Relaxed structures from a DFT study of interstitial Ti in GaN (P63mc)

They can include metastable forms and reference structures, such as a clean host or a free molecule. Learned potentials proposed many of the starting structures, and made any amorphous part.

A periodic cell (Ga36N36Ti, charge +3, net moment 1 μB), relaxed in HSE06 with forces of up to 0.27 eV/Å left:
73
Lattice="9.5516 0 0 4.7758 8.2719 0 0 0 10.3689" pbc="T T T"
Ga 3.209 1.849 0.037
Ga 6.367 1.859 0.016
Ga 4.796 4.597 0.036
Ga 7.958 4.616 0.018
Ga 11.172 4.601 0.012
Ga 9.551 7.372 0.015
Ti 5.097 8.1 0.997
N 9.61 1.761 1.917
N 12.844 7.369 1.911
N 3.232 1.843 1.983
N 6.394 1.838 1.957
N 4.809 4.574 1.981
N 7.989 4.59 1.96
N 11.181 4.588 1.954
N 9.581 7.353 1.96
N 6.371 7.372 2.106
Ga 4.819 0.923 2.615
Ga 3.217 3.672 2.62
Ga 6.4 3.661 2.615
Ga 9.589 3.68 2.592
Ga 8.018 6.415 2.633
Ga 11.169 6.421 2.592
Ga 7.93 0.954 2.661
Ga 1.732 1.019 2.79
Ga 4.775 6.286 2.788
N 9.592 3.663 4.527
N 11.195 6.439 4.527
N 4.811 0.934 4.554
N 7.99 0.922 4.575
N 3.222 3.676 4.562
N 6.392 3.67 4.555
N 7.989 6.437 4.582
N 1.633 0.928 4.675
N 4.808 6.425 4.672
Ga 6.391 1.845 5.214
Ga 3.252 1.861 5.237
Ga 9.562 1.856 5.216
Ga 4.809 4.555 5.237
Ga 7.988 4.572 5.152
Ga 11.183 4.595 5.17
Ga 6.415 7.346 5.25
Ga 9.603 7.371 5.151
Ga 12.745 7.367 5.217
N 7.977 4.558 7.092
N 11.172 4.594 7.121
N 9.602 7.376 7.091
N 6.384 1.841 7.166
N 3.219 1.851 7.179
N 9.551 1.857 7.165
N 4.794 4.577 7.179
N 12.733 7.366 7.166
N 6.402 7.347 7.297
Ga 8.105 6.362 7.648
Ga 1.605 1.007 7.723
Ga 9.575 3.708 7.735
Ga 4.721 6.398 7.723
Ga 11.141 6.421 7.734
Ga 4.803 0.918 7.794
Ga 7.965 0.931 7.78
Ga 3.198 3.682 7.808
Ga 6.394 3.673 7.793
N 8.089 6.377 9.627
Ga 6.517 7.286 9.564
N 4.784 0.922 9.749
N 6.387 3.698 9.748
N 9.564 3.776 9.691
N 11.085 6.406 9.692
N 1.561 0.931 9.778
N 7.999 0.918 9.769
N 3.202 3.685 9.76
N 4.768 6.484 9.776
Ga 9.523 2.034 10.254
Ga 12.572 7.313 10.251

A periodic cell (Ga36N36Ti, charge +3, net moment 1 μB), relaxed in DD-RSH-CAM with forces of up to 0.17 eV/Å left:
73
Lattice="9.5516 0 0 4.7758 8.2719 0 0 0 10.3689" pbc="T T T"
Ga 3.206 1.845 0.04
Ga 6.369 1.857 0.019
Ga 4.799 4.601 0.039
Ga 7.961 4.615 0.017
Ga 11.174 4.598 0.01
Ga 9.552 7.371 0.015
Ti 5.09 8.106 0.996
N 9.608 1.756 1.914
N 12.848 7.372 1.908
N 3.226 1.843 1.986
N 6.391 1.84 1.962
N 4.807 4.579 1.986
N 7.987 4.593 1.96
N 11.179 4.591 1.953
N 9.579 7.353 1.96
N 6.36 7.376 2.102
Ga 4.815 0.923 2.615
Ga 3.216 3.674 2.618
Ga 6.399 3.664 2.615
Ga 9.588 3.679 2.587
Ga 8.008 6.421 2.627
Ga 11.172 6.425 2.587
Ga 7.928 0.954 2.664
Ga 1.729 1.014 2.793
Ga 4.776 6.29 2.793
N 9.593 3.661 4.523
N 11.196 6.437 4.523
N 4.811 0.932 4.556
N 7.99 0.922 4.579
N 3.223 3.675 4.561
N 6.392 3.67 4.557
N 7.991 6.435 4.58
N 1.633 0.927 4.68
N 4.808 6.424 4.679
Ga 9.604 7.369 5.15
Ga 6.391 1.845 5.216
Ga 3.253 1.861 5.239
Ga 9.563 1.856 5.217
Ga 4.809 4.554 5.24
Ga 7.99 4.571 5.15
Ga 11.183 4.593 5.167
Ga 6.418 7.343 5.248
Ga 12.743 7.365 5.217
N 7.977 4.557 7.091
N 11.174 4.593 7.12
N 9.604 7.379 7.09
N 6.384 1.843 7.17
N 3.217 1.852 7.181
N 9.549 1.857 7.167
N 4.794 4.58 7.182
N 12.731 7.368 7.168
N 6.404 7.346 7.302
Ga 8.11 6.36 7.641
Ga 1.604 1.008 7.723
Ga 9.576 3.709 7.731
Ga 4.72 6.401 7.723
Ga 11.14 6.42 7.73
Ga 4.803 0.92 7.795
Ga 7.965 0.932 7.782
Ga 3.2 3.682 7.809
Ga 6.394 3.674 7.795
Ga 6.526 7.281 9.548
N 8.097 6.372 9.62
N 9.566 3.778 9.688
N 11.082 6.402 9.688
N 1.555 0.919 9.78
N 4.785 0.922 9.751
N 8.005 0.914 9.774
N 3.207 3.684 9.763
N 6.388 3.698 9.752
N 4.775 6.495 9.779
Ga 12.568 7.308 10.247
Ga 9.525 2.037 10.25
